rhombohedral Cs1 In1 S2 [No. 166] by hybrid DFT (HSE06) => mean atomic volume 26.9 A^3/atom
Ga3AlSbAs3 [P3m1] by DFT-PBEsol => mean atomic volume 24.2 A^3/atom
tetragonal TlSe by DFT (r2SCAN) => mean atomic volume 29.4 A^3/atom [measured: volume = 28.02 Å³/atom (diffraction)]
orthorhombic Ge2 Sc1 [No. 63], -0.8% (001) biaxial strain by PET-OMAD-S (machine-learned potential) => mean atomic volume 17.6 A^3/atom
triclinic C12H18Cd2Cl4N6Te2 [No. 2] by rVV10 => mean atomic volume 12.8 A^3/atom
tetragonal Hf1 Pd1 [No. 129] by DFT (r2SCAN) => mean atomic volume 18.2 A^3/atom
trigonal Fe2 Si1 [No. 164], (11-20)-layered antiferromagnetic order by DFT (LDA) => mean atomic volume 10.1 A^3/atom
KScRu2O6 [P4/mmm] by DFT (r2SCAN) => mean atomic volume 11.5 A^3/atom
monoclinic Mo2 Nb1 Pt1 Se8 [No. 10] by r²SCAN+rVV10 => mean atomic volume 21.6 A^3/atom
HgZn4S2Te3 [Cm], -2.25% biaxial strain in the (001) plane by Stillinger-Weber (force field) => mean atomic volume 25.3 A^3/atom
tetragonal Cl4 Cu1 Sr1 [No. 140] by DFT-PBEsol => mean atomic volume 24.1 A^3/atom
tetragonal Cr5 Ir1 [No. 123], +3% (001) biaxial strain by MACE-MPA-0 (machine-learned potential) => mean atomic volume 12.8 A^3/atom
orthorhombic Al5 Ru3 Ti1 [No. 44], at 2.5 GPa by DFT-PBEsol => mean atomic volume 16.3 A^3/atom
CuGaS2 [F-43m] by SevenNet-0 (machine-learned potential) => mean atomic volume 19.5 A^3/atom [measured: CuGaS2 (I-42d): volume = 18.72 Å³/atom (diffraction)]
tetragonal As4 Si1 Sn1 Zn2 [No. 82] by DFT-PBEsol => mean atomic volume 23.2 A^3/atom
tetragonal W1 Zr8 [No. 139] by DFT (r2SCAN) => mean atomic volume 22.2 A^3/atom
rutile MnO2, +0.75% (001) biaxial strain by MACE-MPA-0 (machine-learned potential) => mean atomic volume 9.9 A^3/atom [measured: unstrained MnO2 (P42/mnm): volume = 9.24 Å³/atom (diffraction)]
tetragonal Al1 Co3 Nb2 [No. 123], +4.5% (110) biaxial strain by DFT-PBEsol => mean atomic volume 13.3 A^3/atom
trigonal Bi1 In4 [No. 164] by PET-MAD-S 1.6 (machine-learned potential) => mean atomic volume 27.6 A^3/atom
cubic Ag1 Ta3 [No. 223] by AM05 => mean atomic volume 17.3 A^3/atom
ST12 C by DFT (r2SCAN) => mean atomic volume 5.6 A^3/atom [measured: C (Fd-3m): volume = 5.67 Å³/atom (303 K, diffraction)]
orthorhombic Al1 Co1 Ge1 [No. 62] by PET-OMat-S (machine-learned potential) => mean atomic volume 14.6 A^3/atom
AgCd2InSe4 [I-42m] by AM05 => mean atomic volume 28.1 A^3/atom
orthorhombic Al3 As1 Ga3 N5 [No. 25] by SevenNet-0 (machine-learned potential) (remark: doubtful: it relaxed to a cell whose proportions differ from the given one's by over 8%) => mean atomic volume 12.9 A^3/atom
orthorhombic In1 S6 Y3 [No. 36], uniaxially strained by -2.25% along [100] by hybrid DFT (HSE06) => mean atomic volume 23.2 A^3/atom
D022 NbAl3, +1% (110) biaxial strain by DFT (LDA) => mean atomic volume 15.6 A^3/atom
orthorhombic Ag1 Cl1 K2 [No. 63] by DFT-PBEsol => mean atomic volume 33.0 A^3/atom
monoclinic Br1 Cs1 O3 U1 [No. 11], uniaxially strained by +3% along [010] by DFT (r2SCAN) => mean atomic volume 24.7 A^3/atom
orthorhombic Cu1 Ga1 Hg2 S4 [No. 40] by SevenNet-l3i5 (machine-learned potential) => mean atomic volume 22.8 A^3/atom
vacancy-ordered double perovskite Rb2SeBr6, uniaxially strained by +2.4% along [111] by DFT-PBEsol => mean atomic volume 32.3 A^3/atom
rhombohedral Co5 Fe1 Pd1 [No. 160], uniaxially strained by -0.8% along [11-20] by PET-OMat-S (machine-learned potential) => mean atomic volume 11.7 A^3/atom
LiNbO3-type MgTiO3, +1% (0001) biaxial strain by rigid-ion Morse (force field) => mean atomic volume 10.4 A^3/atom [measured: unstrained MgTiO3 (R-3): volume = 10.26 Å³/atom (diffraction)]